Computed values

## spinel Cu2GeO4
r²SCAN+U results
crystallographic density D_x: 5.88 g/cm³

## boron trioxide (space group Pbcn)
r²SCAN0 results
cell volume per atom: 7.3 Å3/atom
expt.: B2O3 (P3121): volume = 9.05 Å³/atom (diffraction)

## Sr2ZrSe4 (strontium zirconium selenide) (space group Cmmm)
r2SCAN meta-GGA results
formation energy: -2.00 eV per atom

## MoCu3 intermetallic (space group P-1)
r2SCAN meta-GGA results
formation energy: 0.05 eV per atom